Computed values

- AlInZn₃Se₃S₃ in P1: r2SCAN highest phonon frequency at q = 0 for the cell used in the calculation 433.2 cm-1, formation energy referenced to the R3 phases of Zn₃InAlSe₆ and Zn₃InAlS₆ 2.557 meV atom⁻¹
- ordered SnSe₀.₇₅S₁.₂₅ in Cm: rVV10 crystal density 4.844 g/cm3, mean NN distance 2.668 Å, lattice parameter a 13.20 Å, b lattice parameter 7.627 Å, unit-cell edge length c 5.940 Å, cell angle beta (conventional cell) 90.36 deg
- LaCu2GaGe in I4mm: r2SCAN crystal density 7.442 g/cm3, mean NN distance 2.620 Å, lattice parameter a 4.245 Å, unit-cell edge length c 10.11 Å, average Cu-site bond length (4 nearest neighbors) 2.461 Å
- ZrNbCN in Pmm2: r²SCAN-L formation energy per atom -1.15 eV/atom
- MgZn3Te4 in R3m: AM05 V/N 30.5 A^3/atom
- TaNi5 in F-43m, +2.4% uniaxial strain along [111], other dimensions held: HSEsol near-Fermi-level density of states (DOS, window half-width ≈ 0.2 eV) 0.441 states/eV per atom, strain energy Es 7.135 meV atom⁻¹, axial stress under uniaxial loading (tensile positive) 8.842 GPa
- BiAs₂PS₆ in Pm: rVV10 (remark: doubtful: the cell and its end members may not have kept one structure) formation energy referenced to the P21/m phases of BiAs₃S₆ and BiP₃S₆ -0.880 meV atom⁻¹
- TiCdCu₂S₄ in I-42m, -0.5% uniaxial strain parallel to [100]: PET-OMat-S (machine-learned potential) strain energy Es 0.048 meV atom⁻¹, axial stress under uniaxial loading (tensile positive) -0.163 GPa
- A15 vanadium-gallium: MACE-MPA-0 (machine-learned potential) lowest optical phonon frequency at Γ (imaginary shown as negative) -69.07 cm-1
- copper zinc silicon sulfide in Pc: r²SCAN+D4 V/N 17.7 A^3/atom; vs observed: Cu2ZnSiS4 (Pmn21): volume 18.26 Å³/atom (296 K, diffraction)
- In₄N₂PAs in Pmm2: r2SCAN lattice parameter a 3.890 Å, b lattice parameter 7.799 Å, unit-cell edge length c 5.473 Å, crystal density 5.932 g/cm3, mean NN distance 2.317 Å
- NbWS₂Se₂ in R3m: HSE06 near-Fermi-level density of states (DOS, window half-width ≈ 0.2 eV) 0.374 states/eV per atom
- ScInCu₂O₄ in C2/m: GW (G₀W₀@HSE06) theoretical direct gap Eg,dir 3.136 eV
- Sc2AuGa3 in P3m1: r2SCAN lattice parameter a 4.324 Å, unit-cell edge length c 6.774 Å, crystal density 7.509 g/cm3, mean NN distance 2.661 Å
- BaAg2GeS4 in I222: r2SCAN lattice parameter a 6.744 Å, b lattice parameter 7.035 Å, unit-cell edge length c 8.060 Å, crystal density 4.811 g/cm3, mean NN distance 2.423 Å; vs observed: BaAg2GeS4 (tetragonal, I-42m): density 4.93 g/cm³ (calculated from X-ray cell)
- NaLiAg2HfS4 in P-42m: vdW-DF3-opt1 conduction-band effective mass 0.44 m_0
- Sn₆S₂SeTe₃ in C2/m: PBEsol bulk modulus B 52 GPa
- In₆P₄SbAs in Cm, +3% equibiaxial strain in (010): SevenNet-0 (machine-learned potential) (remark: without LO-TO splitting) ω_max(Γ) 285 cm-1
- Sc2SnTe in C2/m: HSE06 V/N 25.6 A^3/atom
- ordered MoAs₀.₅P₀.₅ in Imm2, using the Ta₂AsP cell parameters: HISS theoretical electronic band gap 0.00 eV
- NbAuAl2 in P4/mmm: HSE06 near-Fermi-level density of states (DOS, window half-width ≈ 0.2 eV) 0.226 states/eV per atom, average Fermi velocity 6.546 10⁵ m/s, G_VRH 76.23 GPa, Hill Young's modulus EH 196.4 GPa, C11 250.7 GPa, C12 126.9 GPa
- Au₃Ti in R-3m: r²SCAN+D3(BJ) net magnetization 0.50 μ_B/atom
- Hf3RuN4 in Cmmm: PBEsol lowest optical phonon frequency at Γ (imaginary shown as negative) -134.3 cm-1
- CaZr2Pd2 in I4/mmm: MS1 near-Fermi-level density of states (DOS, window half-width ≈ 0.2 eV) 0.536 states/eV per atom